O3-NaCoO$_2$ (space group R$\bar{3}$m), temperature: 300 by Boltzmann equation in r2SCAN+U => directionally averaged κ$_L$ at room temperature (BTE, r2SCAN+U) 40.71 W m⁻¹ K⁻¹, r2SCAN+U phonon thermal conductivity at room temperature in the direction of poorest heat conduction 16.1 W m⁻¹ K⁻¹, r2SCAN+U anisotropy ratio (max/min) of the lattice thermal conductivity at room temperature 3.3, mean phonon Γ/ω (r2SCAN+U, 300 K) 0.8 %, wave-like tunneling fraction of the lattice thermal conductivity at room temperature from the Boltzmann transport equation with r2SCAN+U 0.45 % [observed: thermal conductivity 37 W/(m K) (in the basal plane, 300 K)]
2H delafossite YCuO$_2$, temperature: 300 by Boltzmann equation in r2SCAN+U => directionally averaged κ$_L$ at room temperature (BTE, r2SCAN+U) 23.37 W m⁻¹ K⁻¹, r2SCAN+U phonon thermal conductivity at room temperature in the direction of poorest heat conduction 20.1 W m⁻¹ K⁻¹, r2SCAN+U Boltzmann-transport phonon thermal conductivity anisotropy factor (highest/lowest direction) at room temperature 1.48, average frequency-normalised phonon broadening at room temperature from r2SCAN+U Boltzmann transport calculations 1.55 %, wave-like tunneling fraction of the lattice thermal conductivity at room temperature from the Boltzmann transport equation with r2SCAN+U 0.66 %
calcite-type VBO$_3$ (space group R$\bar{3}$c), temperature: 300, grain: 50 by Boltzmann equation in r2SCAN+U (remark: without scattering by spins) => directionally averaged κ$_L$ at room temperature (BTE, r2SCAN+U) 32.15 W m⁻¹ K⁻¹, κ$_{lat}$ along the lowest-conductivity axis (T = 300 K, BTE, r²SCAN+U) 31.21 W m⁻¹ K⁻¹, r2SCAN+U Boltzmann-transport phonon thermal conductivity anisotropy factor (highest/lowest direction) at room temperature 1.05, average lattice thermal conductivity at room temperature for a grain size of 50 nm (r2SCAN+U) 16.5 W m⁻¹ K⁻¹
orthorhombic K$_2$CuO$_2$ (space group Immm), temperature: 300 by Boltzmann equation in r2SCAN+U (remark: without scattering by spins) => directionally averaged κ$_L$ at room temperature (BTE, r2SCAN+U) 4.99 W m⁻¹ K⁻¹, r2SCAN+U phonon thermal conductivity at room temperature in the direction of poorest heat conduction 1.78 W m⁻¹ K⁻¹, r2SCAN+U anisotropy ratio (max/min) of the lattice thermal conductivity at room temperature 5.6
Zn2Ni11O13 (space group Immm) by Boltzmann equation in r2SCAN+U (remark: without scattering by spins) => directionally averaged κ$_L$ at room temperature (BTE, r2SCAN+U) 23.34 W m⁻¹ K⁻¹, average lattice thermal conductivity at room temperature for a grain size of 20 nm (r2SCAN+U) 6.8 W m⁻¹ K⁻¹
rhombohedral CsTi$_2$V$_3$O$_{12}$ (space group R$\bar{3}$c), temperature: 300 by Boltzmann equation in r2SCAN+U => directionally averaged κ$_L$ at room temperature (BTE, r2SCAN+U) 1.59 W m⁻¹ K⁻¹, κ$_{lat}$ along the lowest-conductivity axis (T = 300 K, BTE, r²SCAN+U) 1.48 W m⁻¹ K⁻¹, r2SCAN+U Boltzmann-transport phonon thermal conductivity anisotropy factor (highest/lowest direction) at room temperature 1.22, mean phonon Γ/ω (r2SCAN+U, 300 K) 5.2 %, relative coherence contribution to the lattice thermal conductivity at room temperature (r2SCAN+U) 53 %
spinel MnFe$_2$O$_4$ (space group Fd$\bar{3}$m), temperature: 300, grain: 50 by Boltzmann equation in r2SCAN+U (remark: without scattering by spins) => directionally averaged κ$_L$ at room temperature (BTE, r2SCAN+U) 17.48 W m⁻¹ K⁻¹, κ$_{lat}$ along the lowest-conductivity axis (T = 300 K, BTE, r²SCAN+U) 17.48 W m⁻¹ K⁻¹, r2SCAN+U Boltzmann-transport phonon thermal conductivity anisotropy factor (highest/lowest direction) at room temperature 1.00, average lattice thermal conductivity at room temperature for a grain size of 50 nm (r2SCAN+U) 6.2 W m⁻¹ K⁻¹
MoO3 (space group P63/m), temperature: 300 by Boltzmann equation in r2SCAN+U => directionally averaged κ$_L$ at room temperature (BTE, r2SCAN+U) 4.19 W m⁻¹ K⁻¹, r2SCAN+U phonon thermal conductivity at room temperature in the direction of poorest heat conduction 1.64 W m⁻¹ K⁻¹, r2SCAN+U anisotropy ratio (max/min) of the lattice thermal conductivity at room temperature 5.7, mean phonon Γ/ω (r2SCAN+U, 300 K) 2.2 %, wave-like tunneling fraction of the lattice thermal conductivity at room temperature from the Boltzmann transport equation with r2SCAN+U 5.88 %
monoclinic KMn$_2$FeO$_6$ (space group C2/m), temperature: 300 by Boltzmann equation in r2SCAN+U (remark: without scattering by spins) => directionally averaged κ$_L$ at room temperature (BTE, r2SCAN+U) 10.78 W m⁻¹ K⁻¹, r2SCAN+U phonon thermal conductivity at room temperature in the direction of poorest heat conduction 1.73 W m⁻¹ K⁻¹, r2SCAN+U anisotropy ratio (max/min) of the lattice thermal conductivity at room temperature 8.8
Mg2TiCl6 (space group Pnnm), temperature: 300, grain: 20 by Boltzmann equation in r2SCAN+U+rVV10 (remark: without scattering by spins) => directionally averaged κ$_L$ at room temperature (BTE, r2SCAN+U) 3.53 W m⁻¹ K⁻¹, κ$_{lat}$ along the lowest-conductivity axis (T = 300 K, BTE, r²SCAN+U) 3.02 W m⁻¹ K⁻¹, r2SCAN+U Boltzmann-transport phonon thermal conductivity anisotropy factor (highest/lowest direction) at room temperature 1.35, orientationally averaged lattice contribution to the thermal conductivity for a crystallite size of 20 nm at room temperature (vdW-corrected r2SCAN+U) 2.3 W m⁻¹ K⁻¹
KCu3O4 (space group P4/mmm), temperature: 300 by Boltzmann equation in r2SCAN+U (remark: without scattering by spins) => directionally averaged κ$_L$ at room temperature (BTE, r2SCAN+U) 4.34 W m⁻¹ K⁻¹, r2SCAN+U phonon thermal conductivity at room temperature in the direction of poorest heat conduction 0.99 W m⁻¹ K⁻¹, r2SCAN+U anisotropy ratio (max/min) of the lattice thermal conductivity at room temperature 6.1
monoclinic NaAg$_3$Bi$_2$Ni$_4$V$_6$O$_{24}$ (space group C2/c), temperature: 300 by Boltzmann equation in r2SCAN+U (remark: without scattering by spins) => directionally averaged κ$_L$ at room temperature (BTE, r2SCAN+U) 1.12 W m⁻¹ K⁻¹, κ$_{lat}$ along the lowest-conductivity axis (T = 300 K, BTE, r²SCAN+U) 1.09 W m⁻¹ K⁻¹, r2SCAN+U Boltzmann-transport phonon thermal conductivity anisotropy factor (highest/lowest direction) at room temperature 1.07